Crystal & Symmetry & Functional & Mean atomic volume [Å³ per atom] & measured \\
\hline
AgInSnSe2S2 & Imma & r2SCAN & 24.3 & - \\
BaSi & P2$_{1}$2$_{1}$2$_{1}$ & r2SCANh & 31.3 & BaSi (Cmcm): volume = 30.97 Å³/atom (diffraction) \\